DFT results

Within r2SCAN + spin-orbit coupling, BaSrTe2 [R-3m] is found to have an intrinsic Seebeck coefficient at 900 K of -309 μV K⁻¹.
epsilon-TaN [No. 189] was studied in r²SCAN, where its vibrational Helmholtz energy A$_{vib}$ at 50 K equals 74 meV atom⁻¹, its vibrational Helmholtz energy A$_{vib}$ at 100 K equals 73 meV atom⁻¹, its vibrational Helmholtz energy A$_{vib}$ at 200 K equals 65 meV atom⁻¹, its vibrational Helmholtz energy A$_{vib}$ at 298 K equals 49 meV atom⁻¹, its vibrational Helmholtz energy A$_{vib}$ at 600 K equals -31 meV atom⁻¹ and its vibrational Helmholtz energy A$_{vib}$ at 1000 K equals -192 meV atom⁻¹.
AuLuSi [No. 187] was studied in r2SCAN + spin-orbit coupling (remark: The undoped crystal's own electrons and holes change the coefficient by 10 μV/K or more up to 10²⁰ per cm³ at 300 K, up to 10²⁰ at 600 K and up to 10²¹ at 900 K, and the second set's often at heavier doping and lower temperature too. Those values, of which some even have their sign reversed, hang on the overlap, and on giving electrons and holes the same relaxation time. r2SCAN can close a real gap. HSE06 gives these bands no gap), where its intrinsic Seebeck coefficient at 300 K equals -11 μV K⁻¹, its intrinsic Seebeck coefficient at 600 K equals -18 μV K⁻¹ and its intrinsic Seebeck coefficient at 900 K equals -22 μV K⁻¹.
Within r²SCAN, GaInO$_{3}$ [No. 148] is found to have a 1D u$_{rms}$(In) at 298 K of 0.064 Å, a 1D u$_{rms}$(Ga) at 298 K of 0.063 Å and a 1D u$_{rms}$(O) at 298 K of 0.071 Å.
Within r²SCAN, monoclinic PaPtMnO6 [C2/c] is found to have a phonon cutoff frequency of 650 cm^-1, a highest longitudinal-optic mode frequency at the Brillouin zone centre of 638 cm^-1, an arithmetic mean of the phonon frequencies of 351 cm^-1, an equivalent Debye temperature for the first phonon frequency moment of 674 K, a largest frequency gap in the phonon band structure of 20 cm^-1 and an energy of zero-point lattice vibrations of 65.3 meV atom⁻¹.
KAsOF$_{4}$ [No. 14] was studied in r²SCAN, where its vibrational Helmholtz energy A$_{vib}$ at 50 K equals 61 meV atom⁻¹, its vibrational Helmholtz energy A$_{vib}$ at 100 K equals 58 meV atom⁻¹, its vibrational Helmholtz energy A$_{vib}$ at 200 K equals 45 meV atom⁻¹, its vibrational Helmholtz energy A$_{vib}$ at 298 K equals 24 meV atom⁻¹, its vibrational Helmholtz energy A$_{vib}$ at 600 K equals -77 meV atom⁻¹ and its vibrational Helmholtz energy A$_{vib}$ at 1000 K equals -266 meV atom⁻¹.
potassium hexafluorotitanate (K<sub>2</sub>TiF<sub>6</sub>) [P6<sub>3</sub>mc] was studied in r²SCAN (remark: without LO-TO splitting), where its highest Γ-point phonon frequency equals 661 cm^-1. As measured, K2TiF6 (trigonal, P-3m1) has a highest zone-centre phonon of 614 cm⁻¹ (powder, Raman and INS).
Within r2SCAN + spin-orbit coupling, Sr$_{8}$Sb$_{4}$OF$_{2}$ [No. 139] is found to have a n$_{i}$ at 600 K of 4.1e+14 cm^-3 and a n$_{i}$ at 900 K of 3.7e+16 cm^-3.